LDA predicts that hexagonal HfZr [P-6m2] (remark: without LO-TO splitting) has a highest Γ-point phonon frequency of 142 1/cm. PBEsol gives cubic strontium tin oxide [Pm-3m] (remark: without LO-TO splitting) a highest Γ-point phonon frequency of 691 1/cm. r2SCAN predicts that tetragonal YAlN2 [P4/mmm] (remark: without LO-TO splitting) has a highest Γ-point phonon frequency of 627 1/cm. MACE-MPA-0 (machine-learned potential) gives Sr2BiNbO6 [P4/mmm] (remark: without LO-TO splitting) a highest Γ-point phonon frequency of 681 1/cm. SevenNet-l3i5 (machine-learned potential) predicts that rhombohedral InGaAl2O6 [R3] (remark: without LO-TO splitting) has a highest Γ-point phonon frequency of 677 1/cm. PBE gives rhombohedral zinc tin nitride (ZnSnN2) [R3m] (remark: without LO-TO splitting) a highest Γ-point phonon frequency of 602 1/cm. optB88-vdW gives a two-dimensional structure of germanium(II) telluride (GeTe) (remark: without LO-TO splitting) a highest Γ-point phonon frequency of 182 1/cm. PBEsol gives rhombohedral Au3AsS3 [R3c] (constrained to the Ag3AsS3 lattice) (remark: without LO-TO splitting) a highest Γ-point phonon frequency of 365 1/cm. EAM (force field) gives trigonal CuAl5 [P-3m1] ([0001] axis strained by -4.5%, remaining dimensions unchanged) (remark: without LO-TO splitting) a highest Γ-point phonon frequency of 322 1/cm. PET-MAD-S 1.6 (machine-learned potential) gives monoclinic AgGaB4C4 [P2/m] (remark: without LO-TO splitting) a highest Γ-point phonon frequency of 1133 1/cm. r2SCAN gives alpha-MoSi2 [I4/mmm] (remark: without LO-TO splitting) a highest Γ-point phonon frequency of 442 1/cm. As measured, MoSi2 (I4/mmm) has a highest zone-centre phonon of 440 cm⁻¹ (Raman scattering). LDA gives Pt3PdSi4 [Pm] (remark: without LO-TO splitting) a highest Γ-point phonon frequency of 412 1/cm.